Computed values

formula; symmetry; case; functional; remark; result; measured
Sn3SiGe4; P3m1; -3.6% equibiaxial strain in (11-20); optB88-vdW; -; atomic volume 26.9 A^3/atom; -
TaAs; P63/mmc; -; SCAN; doubtful: it includes the strain energy of another functional's geometry; ΔHf -0.48 eV per atom; -
CsHgSb; P6_3/mmc; -; DFT-PBEsol; -; B0 24 GPa; -
In2SiF6; Fm-3m; -; DFT (LDA); -; "GH 4.91 GPa; Hill-averaged Young's modulus 14.06 GPa; C44 4.37 GPa; aggregate shear-wave velocity VS 1.029 km s⁻¹; ΘD (elastic) 141.9 K"; -
RbO; F-43m; -; MACE-MPA-0 (machine-learned potential); -; ΔHf -0.68 eV per atom; Rb2O2 (Immm): formation enthalpy -472 kJ/mol (298 K)
Ga12P6BiSb4As; Cm; -; MACE-MPA-0 (machine-learned potential); without LO-TO splitting; top zone-centre optical mode 336 1/cm; -
Sm11Fe4In9; Cmmm; -; DFT-PBE; -; ΔHf -0.32 eV per atom; -
CdSnP2; R3m; -1.5% uniaxial strain along [0001]; DFT-PBE; -; "electronic DOS in a window of about ±0.2 eV centered on the Fermi energy 0.143 states/eV per atom; E_strained − E_unstrained 1.509 meV per atom; uniaxial tensile stress (negative in compression) -1.226 GPa"; -
TiMoCN; P3m1; -1.2% equibiaxial strain in (10-10); DFT-PBEsol; -; "unit-cell parameter c 10.84 Å; crystal density 7.156 g cm⁻³; average nearest-neighbor distance 2.127 Å; minimum first-shell distance around N 2.142 Å; longest N bond length in the first coordination shell 2.206 Å; (10-10) out-of-plane strain 0.701 %"; -
Ag2In2Si; Cm; at 16 GPa; DFT-PBEsol; -; "longest In bond length in the first coordination shell 3.005 Å; volume change -14.45 %"; -
Ga6N3AsP2; P31m; -; DFT-PBE; -; electronic DOS in a window of about ±0.4 eV centered on the Fermi energy 0.089 states/eV per atom; -
RbVOF4; Pnma; -; PBE+U; -; largest local magnetic moment (spin contribution) 0.000 Bohr magnetons; -
MnZn4S5; P6_3mc; -; SevenNet-0 (machine-learned potential); -; ΘD (elastic) 309.3 K; -
TlIn; Imma; -; PET-MAD-S 1.6 (machine-learned potential); -; ΔHf 0.02 eV per atom; -
YIn2N3; Immm; -; DFT (LDA); doubtful: the gap is so narrow that the bands may be inverted; electron band mass 0.08 m_0; -
Ga2TeSe; P-3m1; -; HSE06@PBE; -; calculated smallest direct gap 0.897 eV; GaTe0.5Se0.5 (alloy, monoclinic, C2/m): band gap 1.8 eV (nanostructure, photoluminescence)
GaAl2N3; P3m1; P3m1 ordered phase, 17% dissimilar pairs; PET-OMat-S (machine-learned potential); -; ΔHf -1.14 eV per atom; -
rock-salt titanium(III) nitride; -; -; DFT-PBE; doubtful; mean Fermi velocity ⟨vF⟩ 7.035 10⁵ m/s; -
WMoS2Se2; Cm; +0.8% uniaxial strain along [010]; PBE+D3(BJ); -; "lowest q = 0 optical phonon frequency ν_opt (minus sign if imaginary) 115.0 1/cm; ⟨ε∞⟩ 13.21; mean long-wavelength refractive index 3.634"; -
Li2TaNbO6; R3; -1.5% uniaxial strain along [0001]; PET-MAD-S 1.6 (machine-learned potential); -; "E_strained − E_unstrained 1.547 meV per atom; uniaxial tensile stress (negative in compression) -3.103 GPa"; -
Nb2WMoS8; Pmm2; +3% [100] uniaxial strain; optB88-vdW; doubtful; electronic DOS in a window of about ±0.4 eV centered on the Fermi energy 0.445 states/eV per atom; -
AgSb2Au; Cmmm; -; DFT-r2SCAN; -; calculated band-gap energy 0.00 eV; -
Tl3Ga3Se2STe3; -; sheet; DFT-PBEsol; -; "average nearest-neighbor distance 2.597 Å; distance between the outermost atomic planes 5.317 Å; cell parameter a 6.938 Å; average Tl-site bond length (4 nearest neighbors) 2.778 Å"; -
Mo2SSe2Te; P3m1; -; DFT-r2SCAN; doubtful: it includes the strain energy of another functional's geometry; ΔHf -0.65 eV per atom; -
cubic BaTiO3; Pm-3m; +1% biaxial strain in the (001) plane; B3LYP; -; calculated band-gap energy 3.25 eV; unstrained BaTiO3 (Pm-3m): band gap 3.41 eV (thermal gap from high-temperature equilibrium conductivity (above 600 C), conductivity minimum vs PO2)
WMoO6; P4/nmm; -1.5% equibiaxial strain in (001); DFT-PBEsol; -; (001) out-of-plane strain 1.672 %; -
mercury(II) telluride; P6_3mc; -; DFT (LDA); -; atomic volume 33.6 A^3/atom; HgTe (F-43m): volume 33.85 Å³/atom (diffraction)
Sn3CdO4; Cm; -; rev-vdW-DF2; -; orientationally averaged effective hole mass (harmonic average) 1.521 m_0; -
SnSi3; Fmm2; -0.75% equibiaxial strain in (010); DFT-PBE; -; atomic volume 25.1 A^3/atom; -
Zr2CAl MAX phase; P6_3/mmc; -; DFT-r2SCAN; -; B0 131 GPa; -
cubic BaZrO3; Pm-3m; -; DFT-PBEsol; -; "GH 98.28 GPa; Hill-averaged Young's modulus 245.6 GPa; C12 82.29 GPa; C44 85.14 GPa; aggregate shear-wave velocity VS 3.957 km s⁻¹"; shear modulus 103 GPa (cubic perovskite), Young's modulus 243 GPa
VMoS2Se2; P-6m2; at 1.5 GPa; DFT-PBE; -; "electronic DOS in a window of about ±0.2 eV centered on the Fermi energy 0.254 states/eV per atom; spin polarization around the Fermi energy -9.02 %; largest local magnetic moment (spin contribution) 0.738 Bohr magnetons"; -